{"compound": "tetragonal Sr2IrZnC", "space_group": "P4/mmm, tetragonal", "system": "on the lattice of Sr2IrAuC", "method": "PBEsol", "product of resistivity and electron mean free path along the c direction [10⁻¹⁶ Ω m²]": 9.282}
{"compound": "VSnO2", "space_group": "R-3m", "method": "r2SCAN", "cell length a [angstrom]": 3.068, "cell parameter along the c axis [angstrom]": 19.88, "crystallographic density D_x [g/cm³]": 6.197, "average nearest-neighbor distance [angstrom]": 2.106}
{"compound": "cubic BN", "system": "+0.5% biaxial strain in the (111) plane", "experiment": "unstrained BN (F-43m): thermal conductivity = 760 W/(m K) (300 K); unstrained BN (cubic, F-43m): thermal conductivity = 6 W/(cm K) (polycrystal), thermal conductivity = 760 W/(m K) (300 K)", "method": "PBEsol", "lowest zone-centre optic mode frequency (negative when imaginary) [cm-1]": 1030, "κ_l,avg (300 K) [W/(m K)]": 821.4, "κ_L (⊥ c, 300 K) [W/(m K)]": 813.8, "c-axis component of the lattice thermal conductivity tensor at room temperature [W/(m K)]": 836.8, "orientation-averaged phonon thermal conductivity at room temperature for isotopically pure material [W/(m K)]": 1724}
{"compound": "K4AuCl3", "space_group": "Pm-3m", "method": "PBEsol", "formation energy per atom [eV per atom]": -1.48}